Calculated properties

Task: estimate the revPBE result for Ag5CuGaSn (Pmm2).
Answer: cell volume per atom 18.4 Å3/atom

Task: estimate the SevenNet-0 (machine-learned potential) result for Sn2NbZrO6 (P4/mmm).
Answer: cell volume per atom 14.3 Å3/atom

As measured, unstrained Ni2MnSn (Fm-3m) has a volume of 13.91 Å³/atom (diffraction).
Task: estimate the MACE-MPA-0 (machine-learned potential) result for Heusler Ni2MnSn (Fm-3m) (+1.6% biaxial strain in the (111) plane).
Answer: cell volume per atom 14.3 Å3/atom

Experimentally, unstrained NaScO2 (R-3m) has a volume of 11.77 Å³/atom (diffraction).
Task: estimate the GGA-PBE result for O3-NaScO$_{2}$ (-2.4% uniaxial strain along [0001]).
Answer: cell volume per atom 11.8 Å3/atom

Task: estimate the WC result for RuTi$_{2}$ (Fm$\bar{3}$m, cubic).
Answer: cell volume per atom 17.7 Å3/atom

Q: What does LDA give for PdCo$_{2}$Si$_{6}$ (P$\bar{3}$m1, trigonal) (-3% biaxial strain in the (10-10) plane)?
A: The cell volume per atom is 13.0 Å3/atom.

Task: estimate the GGA-PBE result for CdHgSeTe (P3m1) (-3% biaxial strain in the (0001) plane).
Answer: cell volume per atom 32.3 Å3/atom

Task: estimate the revPBE+D4+SOC result for InSbAlAs3 (Imm2).
Answer: cell volume per atom 27.8 Å3/atom

Q: What does rigid-ion Morse (force field) give for MgAl$_{2}$ZrO$_{6}$ (R32, rhombohedral) (at 1.5 GPa)?
A: The cell volume per atom is 9.5 Å3/atom.

As measured, unstrained Te (P3121) has a volume of 33.99 Å³/atom (diffraction).
Q: What does r2SCAN+D3(BJ) give for trigonal Te (+3% uniaxial strain along [1-100])?
A: The cell volume per atom is 34.4 Å3/atom.

Task: estimate the PBEsol+D3(BJ) result for Al4Se3S (P3m1).
Answer: cell volume per atom 23.0 Å3/atom

Measurements on unstrained TiAl2 (Cmmm) find a volume of 16.09 Å³/atom (diffraction).
Q: What does GGA-PBE give for TiAl$_{2}$ (Cmmm, orthorhombic) (+1.2% uniaxial strain along [100])?
A: The cell volume per atom is 16.1 Å3/atom.

In the lab, unstrained ZrPtSi (Pnma) shows a volume of 16.17 Å³/atom (295 K, diffraction).
Q: What does LDA give for ZrPtSi (F$\bar{4}$3m, cubic) (-0.5% biaxial strain in the (001) plane)?
A: The cell volume per atom is 18.3 Å3/atom.

Task: estimate the PET-MAD-S 1.6 (machine-learned potential) result for Ru$_{4}$IrCu$_{3}$Al$_{6}$ (Amm2, orthorhombic) (+0.5% biaxial strain in the (001) plane).
Answer: cell volume per atom 13.2 Å3/atom

In experiments on unstrained SrNbO3 (Pnma), the volume is 13.07 Å³/atom (diffraction).
Q: What does PET-OMat-S (machine-learned potential) give for cubic perovskite SrNbO$_{3}$ (+1.5% biaxial strain in the (110) plane)?
A: The cell volume per atom is 13.9 Å3/atom.

In experiments on AgI (F-43m), the volume is 34.31 Å³/atom (diffraction).
Task: estimate the GFN1-xTB (tight binding) result for γ-AgI (started as I-4m2).
Answer: cell volume per atom 36.0 Å3/atom

Q: What does GGA-PBEsol give for Mn$_{2}$PBr (R3m, rhombohedral) (remark: not the ground state)?
A: The cell volume per atom is 23.9 Å3/atom.

Measurements on unstrained CaMg2Sb2 (P-3m1) find a volume of 28.51 Å³/atom (diffraction).
Q: What does GGA-PBEsol give for CaMg$_{2}$Sb$_{2}$ (P$\bar{3}$m1, trigonal) (+0.75% biaxial strain in the (0001) plane)?
A: The cell volume per atom is 28.1 Å3/atom.

Q: What does MACE-MPA-0 (machine-learned potential) give for Ni$_{2}$AgCuPd$_{2}$ (Amm2, orthorhombic)?
A: The cell volume per atom is 16.3 Å3/atom.

Q: What does r²SCAN give for RhNi$_{2}$Cu$_{2}$Al$_{5}$ (Cm, monoclinic)?
A: The cell volume per atom is 13.6 Å3/atom.

Task: estimate the PET-MAD-S 1.6 (machine-learned potential) result for Pb5STe4 (I4/mmm) (at 1.5 GPa).
Answer: cell volume per atom 32.4 Å3/atom

Task: estimate the PET-OMAD-S (machine-learned potential) result for InGaN2 (P3m1) (+0.75% biaxial strain in the (0001) plane).
Answer: cell volume per atom 13.6 Å3/atom

Task: estimate the GGA-PBE result for RuPd3Si8 (C2/m) (at 4.5 GPa).
Answer: cell volume per atom 15.4 Å3/atom

In experiments on unstrained SiO2 (P6222), the volume is 13.23 Å³/atom (diffraction).
Task: estimate the non-SCC DFTB (tight binding) result for SiO2 (P6222) (+1.5% biaxial strain in the (10-10) plane).
Answer: cell volume per atom 13.2 Å3/atom

Measurements on unstrained LaRbS2 (R-3m) find a volume of 30.54 Å³/atom (293 K, diffraction).
Q: What does r²SCAN give for LaRbS2 (R-3m, No. 166) ((10-10) biaxial strain, ε = -1.2%)?
A: The cell volume per atom is 30.4 Å3/atom.

Measurements on Th2SbN2 (I4/mmm) at ambient pressure find a volume of 22.25 Å³/atom (diffraction).
Q: What does GGA-PBEsol give for Th2SbN2 (I4/mmm) (at 2 GPa)?
A: The cell volume per atom is 21.4 Å3/atom.

Q: What does PET-OMAD-S (machine-learned potential) give for Ta$_{2}$NbN$_{3}$ (P$\bar{6}$m2, hexagonal)?
A: The cell volume per atom is 10.6 Å3/atom.

Q: What does PBE+D3(BJ) give for W3MoS6Se2 (P3m1) (-1.5% uniaxial strain along [11-20])?
A: The cell volume per atom is 17.7 Å3/atom.

Q: What does PBE+D3(BJ) give for MoSSe (P6$_{3}$mc, hexagonal)?
A: The cell volume per atom is 18.4 Å3/atom.

In experiments on unstrained Si3N4 (P63/m), the volume is 10.39 Å³/atom (200 K, diffraction).
Task: estimate the GGA-PBEsol result for β-Si$_{3}$N$_{4}$ (+0.8% biaxial strain in the (0001) plane).
Answer: cell volume per atom 10.6 Å3/atom

Q: What does WC give for WMoSe$_{6}$ (P4mm, tetragonal)?
A: The cell volume per atom is 33.0 Å3/atom.

Q: What does GGA-PBE give for Hg2AsI (R3m) (-0.8% biaxial strain in the (0001) plane)?
A: The cell volume per atom is 36.5 Å3/atom.